Rh4CuZn3 [I4/mmm]
functional: DFT (r2SCAN)
cell volume per atom: 13.2 A^3/atom

Ca3Au [P21/m]
functional: DFT (r2SCAN)
cell volume per atom: 33.8 A^3/atom
experiment: Ca3Au (Pnma): volume 33.03 Å³/atom (diffraction)

KTlTcBr6 [P-31c]
functional: r2SCAN+rVV10
cell volume per atom: 34.4 A^3/atom

Tc3Se4F [P-1]
functional: r2SCAN+rVV10
cell volume per atom: 19.8 A^3/atom

Ca3Pt4As4 [Pmmm]
functional: DFT (r2SCAN)
cell volume per atom: 20.0 A^3/atom

Rb3U2NpSe6 [C2/m]
functional: r2SCAN+rVV10
cell volume per atom: 32.1 A^3/atom

CuNpI6 [C2/m]
functional: r2SCAN+rVV10
cell volume per atom: 38.5 A^3/atom

Mg3(AsO4)2 [I-4]
functional: DFT (r2SCAN)
cell volume per atom: 11.2 A^3/atom